Cr2MnAs (space group I-4, tetragonal); PBE; formation energy from the elements: 0.00 eV/atom
fluorite-type nickel disilicide, -1% uniaxial strain along [110]; PBEsol; mean atomic volume: 13.0 Å3/atom [observed: unstrained NiSi2 (Fm-3m): volume = 13.17 Å³/atom (diffraction)]
SiO2 (silicon(IV) oxide) (space group C2/c, monoclinic), +1.6% biaxial strain in the (010) plane; PBE; mean atomic volume: 16.1 Å3/atom [observed: unstrained SiO2 (C2/c): volume = 17.22 Å³/atom (diffraction)]
ordered ZnIn0.5Al1.5O4 (space group R-3m, rhombohedral), +3.6% shear strain between [1-100] and [0001]; PBEsol; conduction-band effective mass: 0.30 m_0